{"formula": "Ca4ZnO5", "sg": "I4", "xc": "PBEsol", "remark": "without LO-TO splitting", "highest phonon wavenumber at q = 0 (without LO–TO splitting) [cm-1]": 440}
{"formula": "MgLaPt2Al2", "sg": "P-3m1", "xc": "r2SCAN+rVV10", "heat of formation [eV atom⁻¹]": -1.0}
{"formula": "cubic perovskite BaMoO3", "case": "-2% uniaxial deformation along [111]", "xc": "PBEsol", "remark": "without LO-TO splitting", "highest phonon wavenumber at q = 0 (without LO–TO splitting) [cm-1]": 576}
{"formula": "CsNaLa2O4", "sg": "P-6m2", "xc": "vdW-DF-cx", "volume per atom [Å³/atom]": 19}
{"formula": "MgNiPtZn", "sg": "F-43m", "xc": "rMS-RPBEl", "remark": "doubtful: a missing or small moment may come from starting with too little spin, or none", "heat of formation [eV atom⁻¹]": -0.4}
{"formula": "L10 FePt", "sg": "P4/mmm", "xc": "r2SCAN-L", "average DOS within approximately ±0.2 eV of the Fermi level [states/eV per atom]": 0.651, "Fermi-surface average of vF [10⁵ m/s]": 5.129, "spin polarization near the Fermi level [%]": -45.34, "max. atomic spin moment ms [μB]": 3.025, "measured": "ordered moment = 2.8 μB (for Fe, by neutron diffraction, on a bulk sample)"}
{"formula": "V2Cu3Ir3", "sg": "P-6m2", "xc": "LDA", "average DOS within approximately ±0.2 eV of the Fermi level [states/eV per atom]": 0.697}
{"formula": "Al2Se5", "sg": "C2/m", "xc": "HSE06+D3(BJ)", "volume per atom [Å³/atom]": 23}
{"formula": "Hg2Mg4S3Se3", "sg": "P3m1", "xc": "SevenNet-0 (machine-learned potential)", "heat of formation [eV atom⁻¹]": -0.9}
{"formula": "MoSi2-type FeAl2", "xc": "LDA", "heat of formation [eV atom⁻¹]": -0.4, "measured": "FeAl2 (P-1): formation enthalpy = -18.9 kcal/mol (298 K)"}
{"formula": "CdZnSi2As4", "sg": "I-4", "xc": "TASK", "hole effective mass mh* harmonically averaged over directions [m₀]": 0.249}
{"formula": "SrMgZn2", "sg": "R-3m", "xc": "r2SCAN", "remark": "without LO-TO splitting", "highest phonon wavenumber at q = 0 (without LO–TO splitting) [cm-1]": 282}
{"formula": "Ba2InO3F", "sg": "P4/nmm", "xc": "HISS", "remark": "without LO-TO splitting", "highest phonon wavenumber at q = 0 (without LO–TO splitting) [cm-1]": 602}
{"formula": "9R perovskite BaSiO3", "case": "(11-20) in-plane biaxial strain of +1.2%", "xc": "r2SCAN", "lattice constant c [angstrom]": 20.21, "crystal density [g/cm^3]": 5.879, "average nearest-neighbor distance [angstrom]": 2.012, "minimum distance from Si to its nearest neighbors [angstrom]": 1.796, "first-shell Si bond distance (max.) [angstrom]": 1.894, "out-of-plane strain normal to (11-20) [%]": -0.600, "measured": "unstrained BaSiO3 (monoclinic): density = 4.4 g/cm³"}
{"formula": "TiSe3", "sg": "P2_1/m", "case": "[010], [100] shear strain component = +3.6%", "xc": "r2SCAN+D3(BJ)", "strain energy [meV/atom]": 2.359, "shear stress [GPa]": 0.962}
{"formula": "Cu2HgTiSSe3", "sg": "Cm", "case": "+1.5% shear strain between [001] and [010]", "xc": "PBEsol", "remark": "without LO-TO splitting", "highest phonon wavenumber at q = 0 (without LO–TO splitting) [cm-1]": 393}
{"formula": "RbNa2SbO4", "sg": "I-42m", "case": "(001) in-plane biaxial strain of +3%", "xc": "r2SCAN+D3(BJ)", "remark": "without LO-TO splitting", "highest phonon wavenumber at q = 0 (without LO–TO splitting) [cm-1]": 709}
{"formula": "InAl3O6", "sg": "Cm", "xc": "SOGGA", "heat of formation [eV atom⁻¹]": -2.6}
{"formula": "MoNi5", "sg": "Cmmm", "case": "at 8 GPa", "xc": "OFR2", "average DOS within approximately ±0.2 eV of the Fermi level [states/eV per atom]": 0.884}
{"formula": "Pb3Sn2S2Se3", "sg": "R3m", "xc": "r2SCAN", "remark": "doubtful", "average nearest-neighbor distance [angstrom]": 2.987}
{"formula": "Sc2RuPt", "sg": "P4/mmm", "case": "under biaxial strain of +3% in the (100) plane, other dimensions fixed", "xc": "r2SCAN", "lowest zone-centre optic mode frequency (negative when imaginary) [cm-1]": 111.6}
{"formula": "Ga2Al4N3As3", "sg": "Pmm2", "xc": "HSE06", "heat of formation [eV atom⁻¹]": -0.6}
{"formula": "VCo3Si4", "sg": "R3", "xc": "r2SCAN", "volume per atom [Å³/atom]": 11}
{"formula": "Y3NiAl5", "sg": "P-62m", "xc": "SevenNet-0 (machine-learned potential)", "volume per atom [Å³/atom]": 20}